crystal & space group & system & theory & remark & result & expt. \\
\hline
MgHg$_6$Se$_5$Te$_2$ & R3m & - & rev-vdW-DF2 & doubtful: it includes the strain energy of another functional's geometry & energy of formation -0.2 eV per atom & - \\
HfPdCuIn & F-43m & +3% equibiaxial strain in (110) & HSE03 & - & density of states within about 0.2 eV of the Fermi level 0.330 states/eV per atom; mean Fermi velocity 5.729 10⁵ m/s; energy relative to the unstrained cell 20.72 meV/atom; mean in-plane stress, positive in tension 6.110 GPa & - \\
Sr$_2$Cu$_2$SiGe & P-6m2 & - & PBEsol & - & lowest optical phonon at the zone centre (negative if imaginary) 75.27 cm⁻¹ & - \\
Zr$_3$AgZn$_2$ & P4/mmm & - & LDA & doubtful: it includes the strain energy of another functional's geometry & energy of formation -0.2 eV per atom & - \\
Ni$_2$VPO$_7$ & Cm & - & PBEsol & doubtful & hole mass (harmonic mean over directions) 5.383 m_e & - \\
TiZrInGa & P4mm & - & r2SCAN & - & volume 19 Å³ per atom & - \\
MgZn3SeTe3 & R3m & - & PBEsol+D3(BJ) & doubtful: it includes the strain energy of another functional's geometry & energy of formation -0.5 eV per atom & - \\
Ta$_2$Nb$_5$ & I4/mmm & - & HSE06 & - & volume 18 Å³ per atom & - \\
Rb3Ag3Sb2 & R-3m & on the lattice of Cs3Ag3Sb2 & PBEsol & doubtful & mean electronic relative permittivity 7.468; long-wavelength refractive index (mean over directions) 2.733 & - \\
BeCdGeO4 & I-4 & - & PBEsol & - & mean electronic relative permittivity 3.688; long-wavelength refractive index (mean over directions) 1.920; birefringence (extraordinary less ordinary index) -0.044 & - \\
wurtzite CdSe & P63mc & -0.5% biaxial strain in the (0001) plane & PET-OMat-S (machine-learned potential) & - & volume 30 Å³ per atom & unstrained CdSe (P63mc): volume 28.05 Å³/atom (diffraction) \\
Ga$_2$AlInAs$_3$Sb & Cm & +2% equibiaxial strain in (100) & PET-OMat-S (machine-learned potential) & without LO-TO splitting & top optical phonon 317 cm⁻¹ & - \\
Cs3LaLu2S6 & Cm & - & GAM & - & computed band gap 2.5 eV & - \\
wolframite-type nickel(II) molybdate & P2/c & -1.2% axial strain in the [100] direction & r2SCAN & not the ground state & largest spin moment on one atom 1.645 μB; energy relative to the unstrained cell 0.770 meV/atom; uniaxial stress, positive in tension -1.953 GPa & unstrained NiMoO4 (C2/m): ordered moment 1.62 μB (for Ni, 1.5 K, neutron powder diffraction) \\
Pt$_5$Se$_6$Te$_4$ & P3m1 & under 1 GPa & r²SCAN+D3(BJ) & - & lattice constant a 3.870 Å; lattice constant c 25.02 Å; density 10.02 g/cm³; mean distance to the nearest neighbour 2.582 Å; shortest distance from Se to its first shell of neighbours 2.548 Å; longest distance from Se to its first shell of neighbours 2.570 Å & - \\
HfTaGa & Ima2 & - & MACE-MPA-0 (machine-learned potential) & - & energy of formation -0.3 eV per atom & - \\
Rb$_2$LaAgI$_6$ & P-3m1 & lattice parameters set to Cs$_2$LaAgI$_6$ values & vdW-DF3-opt1 & - & computed band gap 2.2 eV & - \\
MgLaPd$_2$Ge & I-4m2 & - & HSE06 & - & volume 20 Å³ per atom & - \\
K$_2$YO$_6$I & Fm-3m & +1% equibiaxial strain in (001) & DD-PBE0 & - & computed band gap 5.5 eV & - \\
Rb$_3$SbTe$_3$ & R3m & - & PBEsol & - & computed band gap 0.9 eV & - \\
NaLi$_5$O$_6$ & Cm & - & LDA & doubtful: it includes the strain energy of another functional's geometry & energy of formation -1.6 eV per atom & - \\
HfTe2 & P63mc & on the lattice of TiTe2 & rVV10 & without LO-TO splitting & top optical phonon 192 cm⁻¹ & - \\
orthorhombic tungsten monophosphide & - & +4.5% equibiaxial strain in (001), other strain components zero & HSE06 & - & density of states within about 0.2 eV of the Fermi level 0.320 states/eV per atom; energy relative to the unstrained cell 80.20 meV/atom; mean in-plane stress, positive in tension 17.78 GPa & - \\
La$_2$AuZnSi$_2$ & P-6m2 & - & LDA & - & density of states within about 0.2 eV of the Fermi level 0.897 states/eV per atom & - \\
NbRuAs & F-43m & on the lattice of NbRuSb & PBEsol & without LO-TO splitting & top optical phonon 195 cm⁻¹ & - \\
WNb$_{4}$CN$_{4}$ & P-6m2 & - & r²SCAN-L & - & computed band gap 0.0 eV & - \\
Si$_4$C$_3$Ge & P-43m & - & MS-PBEl & doubtful: the k-mesh, or the interpolation on it, may be too coarse & density of states within about 0.2 eV of the Fermi level 0.132 states/eV per atom & - \\
BSb & P42/mnm & - & HSE06 & - & density 5.848 g/cm³; mean distance to the nearest neighbour 2.243 Å; lattice constant a 6.389 Å; lattice constant c 3.688 Å; mean distance from the B site to its 4 nearest neighbours 2.267 Å & - \\
AuSnAs & R3m & - & HSE06 & - & computed smallest direct gap 1.389 eV & - \\
BaSr$_3$Bi$_2$O & Immm & - & r2SCAN & - & volume 33 Å³ per atom & - \\
Ta$_2$Se & P4/nmm & +3% equibiaxial strain in (001) & HSE06+D3(BJ) & - & lowest optical phonon at the zone centre (negative if imaginary) 56.38 cm⁻¹ & - \\
Ag2ZnGeSeTe3 & Cm & - & PET-MAD-S 1.6 (machine-learned potential) & - & lowest optical phonon at the zone centre (negative if imaginary) 40.91 cm⁻¹ & - \\